Computed values

Ga3P2As (#44) by MACE-MPA-0 (machine-learned potential) -> VRH shear modulus G 42.42 GPa, isotropic Young's modulus in the Voigt–Reuss–Hill (VRH) scheme 107.8 GPa, polycrystalline Poisson's ratio ν (Hill average) 0.271, empirically estimated Vickers hardness 6.405 GPa, polycrystalline P-wave velocity 5.532 km/s, vt (polycrystal) 3.103 km/s
ordered Ga1.5Al0.5O3 (#146), +3% biaxial strain in the (0001) plane by GFN1-xTB (tight binding) -> ΔE vs. the undeformed cell 16.50 meV per atom, average in-plane stress (tensile positive) 8.187 GPa
moncheite (PtTe2) by DFT-LDA -> volume per atom 24.1 Å³ per atom [experiment: volume = 24.43 Å³/atom (diffraction)]
BiSb3Te6 (#160), -2.4% uniaxial strain along [1-100] by PBE+D3(BJ) -> volume per atom 31.7 Å³ per atom
SiP, two-dimensional structure, on the lattice of GeP by r²SCAN+D3(BJ) -> electron affinity χ 4.05 eV
Cs2AgSbCl6 double perovskite (Fm-3m) by r2SCAN meta-GGA -> enthalpy of formation -1.51 eV atom⁻¹
MnCoNi2 (#47), -1% uniaxial strain along [001] by AM05 -> electronic DOS in a window of about ±0.4 eV centered on the Fermi energy 1.297 states/eV per atom, maximum spin magnetic moment on a single atom 2.798 μ_B
GeC (#8), +2.4% uniaxial strain along [010] by GFN1-xTB (tight binding) -> volume per atom 12.9 Å³ per atom
MnFePd3Ni3 (#47) by r²SCAN+rVV10 -> total magnetic moment per atom 1.30 μB/atom
ordered Cd0.5Zn0.5S (#156), -3.6% uniaxial strain along [0001] by DFT (PBEsol) -> ΔE vs. the undeformed cell 8.712 meV per atom, uniaxial normal stress (compression negative) -3.333 GPa
PdReS2Se2 (#156) by r2SCAN meta-GGA -> total magnetic moment per atom 0.22 μB/atom
Zn3S2Te (#119), -4.5% biaxial strain in the (001) plane by r2SCAN meta-GGA (remark: without LO-TO splitting) -> highest Γ-point phonon frequency 330 cm-1
BaPbHf2O6 (#123), -1.6% biaxial strain in the (001) plane by r²SCAN+SOC -> volume per atom 14.0 Å³ per atom
CaNi2O4 (#88), +3.6% biaxial strain in the (001) plane by SCAN -> volume per atom 11.2 Å³ per atom
ordered MnGa0.5Al0.5 (#47), spins ferromagnetic by RPBE -> electronic DOS in a window of about ±0.4 eV centered on the Fermi energy 0.557 states/eV per atom, spin polarization near the Fermi level -38.23 %, maximum spin magnetic moment on a single atom 2.584 μ_B
GaAlAsSb (R3m), +2% biaxial strain in the (0001) plane by DFT (PBE) (remark: without LO-TO splitting) -> highest Γ-point phonon frequency 307 cm-1